First-principles data

A neutral tellurium interstitial (Te_i) in ScSbSeTe2 (R3m) (35-site supercell) was studied in rSCAN, where its calculated widest gap in the density of states around EF equals 0.552 eV and its calculated ε(lowest unoccupied) − ε(highest occupied) equals 0.552 eV.

Within TPSS, HfSnGe2O8 (C222) is found to have a calculated widest gap in the density of states around EF of 2.004 eV and a calculated ε(lowest unoccupied) − ε(highest occupied) of 2.004 eV.

A sheet of BiSb3Se2Te4 was studied in PBE0@PBE, where its calculated widest gap in the density of states around EF equals 1.555 eV and its calculated ε(lowest unoccupied) − ε(highest occupied) equals 1.555 eV.

Within rev-vdW-DF2, V substituting for Mo (next to 6 Se) in MoSeTe (P-6m2) (1 in 8) (remark: doubtful) is found to have a calculated widest gap in the density of states around EF of 0.499 eV.

Within PBE0@PBE, a neutral vacant oxygen site (Va_O) in high-pressure rhombohedral KO3Cl (45-site supercell) is found to have a calculated widest gap in the density of states around EF of 6.059 eV and a calculated ε(lowest unoccupied) − ε(highest occupied) of 6.059 eV. In experiments on undoped KO3Cl (P21/m), the band gap is 8.0 eV (reflection and photoemission yield spectra).

Within PBE, gallium scandium nitride (Ga2ScN3) (P63mc) is found to have a calculated widest gap in the density of states around EF of 2.078 eV and a calculated ε(lowest unoccupied) − ε(highest occupied) of 2.078 eV.

Tellurium-site iodine (I_Te) in wurtzite magnesium telluride (P63mc) ((0001)-oriented, in-plane biaxial strain of -0.5%, 1 of 18 sites doped) was studied in HSE06, where its calculated widest gap in the density of states around EF equals 2.817 eV, its calculated ε(lowest unoccupied) − ε(highest occupied) equals 0.000 eV, its net magnetic moment of the simulation cell (spin only) equals 1 μ_B and its largest single-site spin moment (m_max) equals 0.014 μ_B. In the lab, undoped MgTe (β, wurtzite, P63mc) shows a band gap of 3.49 eV (direct).

Within LDA, selenium-site phosphorus (P_Se) (site 2 of 2) in Cd3Se2Te (P3m1) (12.5% P substitution) is found to have a calculated widest gap in the density of states around EF of 0.202 eV and a calculated ε(lowest unoccupied) − ε(highest occupied) of 0.000 eV.

Within PBE, selenium-site arsenic (As_Se) in WSeTe (P-6m2) (1 out of 8) (remark: doubtful) is found to have a calculated widest gap in the density of states around EF of 0.588 eV.

ZrSn3S8 (R-3m) was studied in PBEsol, where its calculated widest gap in the density of states around EF equals 0.558 eV and its calculated ε(lowest unoccupied) − ε(highest occupied) equals 0.558 eV.

Within HSE06, P substituting for S (next to 2 Zn) in MgCd2ZnS2O2 (Amm2) (1 in 8) is found to have a calculated widest gap in the density of states around EF of 1.315 eV, a calculated ε(lowest unoccupied) − ε(highest occupied) of 0.000 eV, a net magnetic moment of the simulation cell (spin only) of 1 μ_B and a largest single-site spin moment (m_max) of 0.293 μ_B.

Within RPBE, neutral antisite gallium on the indium sublattice (Ga_In) in indium gallium aluminum oxide (In2GaAlO6) (P-6m2) (30-site supercell) is found to have a calculated widest gap in the density of states around EF of 1.857 eV and a calculated ε(lowest unoccupied) − ε(highest occupied) of 1.857 eV.

Selenium-site tellurium (Te_Se) (site 3 of 4) in indium gallium selenide (InGa3Se4) (P3m1) (1 out of 16) was studied in HSE06@PBE, where its calculated widest gap in the density of states around EF equals 1.172 eV and its calculated ε(lowest unoccupied) − ε(highest occupied) equals 1.172 eV.

Within rev-vdW-DF2, a neutral vacant selenium site (Va_Se) (site 5 of 5) in W3MoS3Se5 (P3m1) (36-site supercell) is found to have a calculated widest gap in the density of states around EF of 0.267 eV and a calculated ε(lowest unoccupied) − ε(highest occupied) of 0.064 eV.

WMoSTe3 (P3m1) was studied in LDA, where its calculated widest gap in the density of states around EF equals 0.402 eV and its calculated ε(lowest unoccupied) − ε(highest occupied) equals 0.402 eV.

Within revPBE+D3(BJ), nitrogen-site oxygen (O_N) (site 1 of 4) in indium gallium nitride (InGa3N4) (P3m1) (1 out of 16) is found to have a calculated widest gap in the density of states around EF of 0.698 eV and a calculated ε(lowest unoccupied) − ε(highest occupied) of 0.000 eV. Experimentally, InGa3N4 (alloy, P63mc) has a band gap of 2.55 eV (film, 105 nm, 295 K, optical transmission).

A neutral vacant oxygen site (Va_O) in magnesium zinc oxide (MgZnO2) (P-4m2) (32-site supercell) was studied in PBEsol, where its calculated widest gap in the density of states around EF equals 2.097 eV and its calculated ε(lowest unoccupied) − ε(highest occupied) equals 2.097 eV. In experiments on Mg0.5Zn0.5O (alloy), the band gap is 4.5 eV (film).

Within PBE0, wurtzite mercury sulfide (P63mc) is found to have a calculated widest gap in the density of states around EF of 1.386 eV and a calculated ε(lowest unoccupied) − ε(highest occupied) of 1.386 eV. Experimentally, HgS (cinnabar (alpha), P3121) has a band gap of 2.1 eV (direct).

Sulfur-site phosphorus (P_S) (3-fold site) in Sr2MgB2S6 (C2/m) (1 out of 18) was studied in PBE0, where its calculated widest gap in the density of states around EF equals 2.445 eV, its calculated ε(lowest unoccupied) − ε(highest occupied) equals 2.445 eV, its net magnetic moment of the simulation cell (spin only) equals 1 μ_B and its largest single-site spin moment (m_max) equals 0.186 μ_B.

Within r2SCAN+rVV10, hafnium-site zirconium (Zr_Hf) in hafnium tin sulfide (HfSnS4) (P-3m1) (1 out of 4) is found to have a calculated widest gap in the density of states around EF of 1.302 eV and a calculated ε(lowest unoccupied) − ε(highest occupied) of 1.302 eV.

Within PBE, InGa2Al3N6 (Cm) is found to have a calculated widest gap in the density of states around EF of 1.933 eV and a calculated ε(lowest unoccupied) − ε(highest occupied) of 1.933 eV.

Within SCAN, neutral antisite magnesium on the beryllium sublattice (Mg_Be) (site 3 of 3) in magnesium beryllium oxide (MgBe3O4) (Cm) (32-site supercell) is found to have a calculated widest gap in the density of states around EF of 6.164 eV and a calculated ε(lowest unoccupied) − ε(highest occupied) of 6.164 eV.

Within HSE03, willemite-II silicon nitride is found to have a calculated widest gap in the density of states around EF of 5.194 eV and a calculated ε(lowest unoccupied) − ε(highest occupied) of 5.194 eV. Experiment gives Si3N4 (amorphous) a band gap of 5.0 eV (approximate value).

Within HSE06, hexagonal lithium phosphide (P63/mmc) is found to have a calculated widest gap in the density of states around EF of 1.336 eV and a calculated ε(lowest unoccupied) − ε(highest occupied) of 1.336 eV.

Cd2Zn3S3Te2 (R3m) was studied in PBE0@PBE, where its calculated widest gap in the density of states around EF equals 2.012 eV and its calculated ε(lowest unoccupied) − ε(highest occupied) equals 2.012 eV.

Within HSE06@PBE, a neutral Si-on-Sn antisite in Sn2GeSiO8 (C2) (24-atom cell) is found to have a calculated widest gap in the density of states around EF of 4.744 eV and a calculated ε(lowest unoccupied) − ε(highest occupied) of 4.744 eV.

Germanium-site arsenic (As_Ge) in GeSi3 (Fmm2) (1 out of 8) was studied in vdW-DF2, where its calculated widest gap in the density of states around EF equals 0.231 eV and its calculated ε(lowest unoccupied) − ε(highest occupied) equals 0.000 eV.

Yttrium-site zirconium (Zr_Y) in yttrium zinc selenide (Y2ZnSe4) (Fd-3m) (25% Zr substitution) was studied in PBEsol0 (remark: doubtful: the moment doesn't fit the electron count, so bands are partly filled on this k-mesh), where its calculated widest gap in the density of states around EF equals 0.507 eV, its calculated ε(lowest unoccupied) − ε(highest occupied) equals 0.000 eV, its net magnetic moment of the simulation cell (spin only) equals 0.750 μ_B and its largest single-site spin moment (m_max) equals 0.342 μ_B.

Aluminum-site germanium (Ge_Al) (site 1 of 5) in Al5PAs4 (Cm) (1 out of 15) was studied in HSE06, where its calculated widest gap in the density of states around EF equals 1.457 eV and its calculated ε(lowest unoccupied) − ε(highest occupied) equals 0.000 eV.

Sulfur-site phosphorus (P_S) (site 2 of 4) in Mg6S4SeTe (P3m1) (1 out of 16) was studied in PBE, where its calculated widest gap in the density of states around EF equals 1.556 eV and its calculated ε(lowest unoccupied) − ε(highest occupied) equals 0.000 eV.

Cs2PtIBr3 (Amm2) was studied in r2SCANh, where its calculated widest gap in the density of states around EF equals 2.611 eV and its calculated ε(lowest unoccupied) − ε(highest occupied) equals 2.611 eV.

W2S3Se (R3m) was studied in HSE03, where its calculated widest gap in the density of states around EF equals 1.188 eV and its calculated ε(lowest unoccupied) − ε(highest occupied) equals 1.188 eV.